Calculated properties

[r2SCAN] triclinic Ag2InGaBr4I4 in P1: enthalpy of formation = -0.81 eV atom⁻¹
[optB88-vdW] tetragonal ZrAg5Ga intermetallic in P4/mmm: atomic volume = 19.4 Å3/atom
[r2SCAN] RuNiCu in P3m1: lowest zone-centre optic mode frequency (negative when imaginary) = 111.4 cm⁻¹
[SCAN] tetragonal hafnium zirconium indium carbide Hf2ZrInC in P4/mmm, same cell size and shape as Hf2TiInC: electronic density of states near the Fermi level (within about 0.2 eV) = 0.478 states/eV per atom
[PBEsol] HfOsP in P-62m: electronic density of states near the Fermi level (within about 0.2 eV) = 0.574 states/eV per atom
[HSE06] rhombohedral ordered In0.6Ga0.4N in R3m: me* = 0.10 m_e
[LDA] monoclinic iron chromium sulfide FeCr2S4 in C2/m, at 6 GPa: electronic density of states near the Fermi level (within about 0.2 eV) = 0.574 states/eV per atom
[PBEsol] tetragonal palladium hafnium germanide Pd2HfGe2 in I4/mmm (remark: doubtful: the cell is unstable against strain in DFT): C11 = 68.28 GPa, C12 = 246.1 GPa, C13 = 145.8 GPa, C33 = 236.6 GPa, C44 = 27.28 GPa
[MACE-MPA-0 (machine-learned potential)] monoclinic PbZn3TeSe3 in Pm: enthalpy of formation = -0.52 eV atom⁻¹
[r2SCAN] wurtzite CdSe in P63mc, +1.6% (11-20) biaxial strain: unit-cell parameter a = 4.377 Å, lattice parameter c = 7.198 Å, ρ = 5.413 g/cc, mean nearest-neighbor separation = 2.667 Å, minimum first-shell distance around Cd = 2.667 Å, longest center-to-vertex distance in the Cd coordination polyhedron = 2.681 Å [experiment: unstrained CdSe (P63mc): a = 6.05 Å; unstrained CdSe (hexagonal, P63mc): density 5.68 g/cm³ (single crystal, 293 K)]
[PET-MAD-S 1.6 (machine-learned potential)] hexagonal BaZnBO3F in P-6: atomic volume = 13.6 Å3/atom [experiment: volume 13.59 Å³/atom (diffraction)]
[r2SCAN] inverse perovskite Ce3InN (remark: doubtful): enthalpy of formation = -1.00 eV atom⁻¹